At the PET-OMat-S+D3(BJ) (machine-learned potential) level, Sn5ZnO6 (Pmm2) (+2% [010] uniaxial strain) shows a volume per atom of 17.2 A^3/atom.

At the PBE level, HfTi3O8 (I-42m) shows a volume per atom of 10.4 A^3/atom.

At the PBEsol level, Au2SnPSb (Amm2) shows a volume per atom of 24.9 A^3/atom.

At the MACE-MPA-0 (machine-learned potential) level, Fe2Co2PdPtMnNi (R3m) (at 3 GPa) shows a volume per atom of 12.7 A^3/atom.

According to r2SCAN, LaZn3Si2 (P6/mmm) (initially P63/mcm) has a volume per atom of 18.1 A^3/atom.

When unstrained GaS (P63/mmc) is measured, the volume is 21.57 Å³/atom (diffraction). According to PET-OMat-S+D3(BJ) (machine-learned potential), beta-gallium(II) sulfide ((0001) in-plane biaxial strain of -0.8%) has a volume per atom of 21.2 A^3/atom.

In the lab, unstrained AgAlSe2 (I-42d) shows a volume of 23.83 Å³/atom (diffraction). At the PBE level, chalcopyrite AgAlSe2 (I-42d) (-3% biaxial strain in the (110) plane) shows a volume per atom of 24.5 A^3/atom.

Experimentally, unstrained PbNb2O6 (R3m) has a volume of 13.62 Å³/atom (diffraction). At the PBE level, lead metaniobate (R3) ((0001) in-plane biaxial strain of -0.5%) shows a volume per atom of 14.2 A^3/atom.